anglesite (PbSO4) (space group Pnma), on the r2SCAN+rVV10 structure by DFT-r2SCAN => optical dielectric constant 3.57
RTA (RbTiO₅As) by PBE+D3 => optical dielectric constant 3.87
ceria (CeO2) (space group Fm-3m), on the r2SCAN structure by DFT-HSE06 (remark: on the structure from r²SCAN) => optical dielectric constant 5.73 [measured: electronic permittivity 5.31 (single crystal, transmissivity and reflectivity)]
orthorhombic Li₂GeO₃ (space group Cmc2₁), on the r2SCAN structure by r2SCAN with independent particles and HSE06's gap => optical dielectric constant 2.80